First-principles data

Within r2SCAN meta-GGA, ordered AlP0.75As0.25 [I-42m] is found to have a K_0 of 87 GPa.

cubic Laves phase yttrium dialuminide was studied in rev-vdW-DF2, where its K_0 equals 80 GPa. Experimentally, it has a bulk modulus of 80 GPa.

cubic disodium sulfide was studied in DFT (PBEsol) (remark: doubtful), where its K_0 equals 29 GPa. As measured, Na2S (Fm-3m) has a bulk modulus of 49.4 GPa (antifluorite, isothermal, literature value used as model input).

Within DFT (PBE), ferrite (elemental iron) is found to have a K_0 of 190 GPa. In the lab, it shows a bulk modulus of 164 GPa (alpha (bcc), powder, 298 K, X-ray diffraction in diamond anvil cell).

Within MACE-MPA-0 (machine-learned potential), HfZrWN3 [P3m1] is found to have a K_0 of 268 GPa.

Within PET-OMAD-S (machine-learned potential), Pb2CGe [P-4m2] is found to have a K_0 of 57 GPa.

Within PET-MAD-S 1.6 (machine-learned potential), Hf2Mo2CN3 [R-3m] is found to have a K_0 of 248 GPa.

ordered In0.5Sc0.5N [P3m1] was studied in BLYP, where its K_0 equals 119 GPa.

CsKI2 [R-3m] (at 2 GPa) was studied in DFT (PBE), where its K_0 equals 19 GPa.

Within PET-OMat-S+D3(BJ) (machine-learned potential), ordered In0.25Ga0.75Te [P3m1] is found to have a K_0 of 28 GPa.

CoAg2Cu [P-6m2] was studied in PET-OMat-S (machine-learned potential), where its K_0 equals 118 GPa.

Cd2BeSSe2 [I-4m2] was studied in SevenNet-l3i5 (machine-learned potential), where its K_0 equals 55 GPa.

Cd2ZnSe3 [Imm2] was studied in Stillinger-Weber (force field), where its K_0 equals 57 GPa.

VNbC2 [P-6m2] was studied in DFT (PBEsol), where its K_0 equals 249 GPa.

Fe2CoNi5 [P4/mmm] was studied in PET-OMat-S (machine-learned potential), where its K_0 equals 178 GPa.

Within MACE-MPA-0 (machine-learned potential), zinc(II) selenide is found to have a K_0 of 58 GPa. In experiments on ZnSe (F-43m), the bulk modulus is 62.4 GPa (zincblende).

YTiSO6 [P312] was studied in MACE-MPA-0 (machine-learned potential), where its K_0 equals 143 GPa.

lithium nitridoferrate(III) [Ibam] was studied in PET-OMat-S (machine-learned potential), where its K_0 equals 95 GPa.

Within MACE-MPA-0 (machine-learned potential), ordered Mg0.75Zn0.25O [R-3m] is found to have a K_0 of 154 GPa.

Within DFT (PBE), YScN2 [P4/mmm] is found to have a K_0 of 174 GPa.

Within SevenNet-0 (machine-learned potential), Zr2VC [P63/mmc] is found to have a K_0 of 93 GPa.

Within DFT (PBEsol), NbFeSb [F-43m] is found to have a K_0 of 184 GPa.

rock-salt LaTe [Fm-3m] was studied in SevenNet-l3i5 (machine-learned potential), where its K_0 equals 53 GPa. In the lab, it shows a bulk modulus of 60.6 GPa.

Within PW91, wurtzite boron monophosphide [P63mc] is found to have a K_0 of 158 GPa. Measurements on BP (F-43m) find a bulk modulus of 172 GPa.

Within GFN1-xTB (tight binding), ordered Sn0.5Si0.5 [Pmma] is found to have a K_0 of 70 GPa.

rock-salt tin monophosphide [Fm-3m] was studied in DFT (PBEsol), where its K_0 equals 83 GPa.

ordered In0.5Ga0.5S [P-6m2] was studied in SevenNet-0+D3(BJ) (machine-learned potential), where its K_0 equals 37 GPa.

AgInSn2 [P-6m2] was studied in MACE-MPA-0 (machine-learned potential), where its K_0 equals 42 GPa.

Within MACE-MPA-0 (machine-learned potential), TaInB4 [Pmmm] is found to have a K_0 of 204 GPa.

rock-salt lanthanum mononitride [Fm-3m] was studied in PET-OMat-S (machine-learned potential), where its K_0 equals 118 GPa. Experimentally, it has a bulk modulus of 135.5 GPa (powder, high-pressure XRD).

ordered NiSi0.75Ge0.25 [Pm] was studied in PET-OMat-S (machine-learned potential), where its K_0 equals 156 GPa.

Within DFT (PBEsol), yttrium digermanate [C2/m] (on the lattice of Y2Si2O7) is found to have a K_0 of 140 GPa.